LDA gives monoclinic W3MoS4Te2Se2 (Pm, no. 6) a hole effective mass (harmonic mean over directions) of 1.024 m₀. GGA-PBEsol predicts that the (11-20) surface of TaWN2 (P-6m2) (8.7 Å film) (remark: doubtful: it includes the strain energy of another functional's geometry) has a surface energy of 2.44 J m⁻². HSE06@PBE gives a free-standing 2D crystal of orthorhombic WO2Cl2 (Pmc21, no. 26) (2 layers) a CBM depth below vacuum of 5.67 eV. r²SCAN predicts that nitrogen at the oxygen position (site 2 of 3) in monoclinic Cs2Al2As2O7 (C2, no. 5) (1 in 14) has a length of lattice vector a of 11.51 Å, a lattice parameter b of 8.961 Å, a c lattice constant of 5.492 Å, an average distance from the dopant site to its 2 nearest neighbors of 1.834 Å and a per-atom volume change ΔV/V0 of 1.354 %. LDA predicts that a neutral silicon-on-tin antisite in trigonal GeSi3C3Sn (P3m1, no. 156) (32-atom cell) has a DOS within ~0.4 eV of EF of 0.146 states/eV per atom. EAM (force field) predicts that the orthorhombic FeNi2 (110) surface (Pmmm, no. 47) (6.0 Å film) has a surface energy of 1.67 J m⁻². PBE+D3(BJ) gives a free-standing 2D crystal of monoclinic YCl3 (C2/m, no. 12) (1 layer) a VBM depth below vacuum of 8.34 eV. GGA-PBEsol predicts that TiGa3O6 (R3) has a maximum local spin moment of 0.587 μ_B and an excess enthalpy over a mechanical mixture of R-3c Ga2O3 and R-3c Ti2O3 of 77.94 meV per atom. LDA predicts that tetragonal MnFe2Ni (P4/mmm, no. 123) (remark: doubtful) has an average volume per atom of 10.0 Å³/atom. GGA-PBE predicts that a neutral lanthanum-site vacancy in tetragonal LaYCu2Sb4 (P4mm, no. 99) (32-atom cell) has a DOS within ~0.4 eV of EF of 0.349 states/eV per atom. LDA gives the rhombohedral ordered Sn0.25Si0.75 (11-20) surface (R3m, no. 160) (8.1 Å film, hydrogen-capped) (remark: doubtful: it includes the strain energy of another functional's geometry) a surface energy referenced to the bulk and molecular H2 of 0.085 J m⁻². GGA-PBEsol gives a neutral lead-site vacancy in laurionite-type HPbOBr (32-atom cell, from the pure elements) an E_form of 4.39 eV. GGA-PBE gives a neutral lutetium-site vacancy in zircon-type LuAsO4 (48-atom cell) a net spin magnetisation per cell of 3 μ_B and a maximum local spin moment of 0.281 μ_B. PBE+D3(BJ) gives a free-standing 2D crystal of trigonal CuInP2Se6 (P-31c, no. 163) (2 layers) a CBM depth below vacuum of 4.84 eV. GGA-PBEsol predicts that the (010) surface of TiTaAl4 (Amm2) (7.9 Å film) has a DOS within ~0.2 eV of EF of 0.517 states/eV per atom. GGA-PBEsol gives the (001) surface of AgCuSn (I4/mmm) (12.8 Å film) (remark: doubtful: it includes the strain energy of another functional's geometry) a surface energy of 0.60 J m⁻². GGA-PBEsol predicts that the monoclinic ordered PbS0.5Te0.5 (010) surface (C2/m, no. 12) (17.6 Å film) has a VBM depth below vacuum of 4.67 eV. LDA gives Cd3Hg2S2Te3 (Cm) a Cd–neighbour distance averaged over the 4 closest atoms of 2.679 Å. GGA-PBEsol predicts that rhombohedral ordered AgCl0.5Br0.5 (R-3m, no. 166) has an average volume per atom of 21.5 Å³/atom. GGA-PBEsol predicts that ScAlN2 (R-3m) has an E_f of -1.67 eV/atom. PET-OMat-S (machine-learned potential) gives the tetragonal Sr2ZrTiO6 (100) surface (I4/m, no. 87) (11.4 Å film) a surface energy of 0.91 J m⁻². PBE+D3 predicts that the ZnTe (110) surface (8.7 Å film) has a VBM depth below vacuum of 5.19 eV. Experiment gives it an ionisation energy of 5.76 eV ((110) face). PBE+D3(BJ) gives a free-standing 2D crystal of CdI2-type MgI2 (2 layers) a VBM depth below vacuum of 6.33 eV. PBE+D3(BJ) gives hexagonal MoSeTe (P-6m2, no. 187) a length of lattice vector a of 3.383 Å and a c lattice constant of 13.21 Å. GGA-PBEsol gives L12 Ti3Al (Pm-3m, no. 221) an average volume per atom of 16.1 Å³/atom. Measurements on Ti3Al (P63/mmc) find a volume of 16.72 Å³/atom (300 K, diffraction). HSE06@PBE gives the (0001) surface of SiGe (P63/mmc) (6.4 Å film, hydrogen-capped) a calculated smallest direct gap of 2.157 eV. GGA-PBE predicts that sulfur at the nitrogen position (next to 4 Ge) in rhombohedral ordered Sn0.5Ge2.5N4 (R-3m, no. 166) (1 in 16) has an energy of substitution of 1.24 eV. GGA-PBE gives the trigonal Ga2NP (11-20) surface (P3m1, no. 156) (5.3 Å film) a VBM depth below vacuum of 5.41 eV. RPBE gives the Ruddlesden-Popper Ba2SnO4 (001) surface (I4/mmm, no. 139) (19.8 Å film) a VBM depth below vacuum of 3.05 eV. GGA-PBEsol predicts that neutral interstitial nitrogen in trigonal ordered Ga0.25Al0.75N (P3m1, no. 156) (under +3% of biaxial strain in the (0001) plane, 32-atom cell) (remark: doubtful) has a calculated largest energy gap near the Fermi level of 1.500 eV. Measurements on Ga0.25Al0.75N (alloy, wurtzite, P63mc) find a band gap of 5.25 eV (film, 300 K, deep-UV photoluminescence). MACE-MPA-0 (machine-learned potential) predicts that a neutral palladium-site vacancy in rhombohedral PdAu (R-3m, no. 166) (under +0.75% of biaxial strain in the (0001) plane ({111} on the underlying cubic axes), 32-atom cell, Pd-rich) has an E_form of 1.07 eV. SevenNet-0+D3(BJ) (machine-learned potential) predicts that beta-TeO2 (Pbca, no. 61) has an average volume per atom of 14.7 Å³/atom. Experiment gives TeO2 (Pbca) a volume of 15.36 Å³/atom (diffraction).